Simulation summary

F5GaIn2 [I4mm], -1% uniaxial deformation along [110]
functional: r2SCAN+rVV10
lowest optical phonon at the zone centre (negative if imaginary): 51.42 cm⁻¹

full-Heusler AlCo2Fe, biaxially strained by -3% in the (001) plane, cell otherwise fixed
functional: rMS-RPBEl
density of states within about 0.2 eV of the Fermi level: 0.197 states/eV per atom
mean Fermi velocity: 7.664 10⁵ m/s
spin polarisation near the Fermi level: 99.20 %
largest spin moment on one atom: 2.759 μB
observed: CoFe0.5Al0.5 (Pm-3m): ordered moment = 2.68 μB (film, 10 nm, for Fe, 300 K, XMCD sum rules)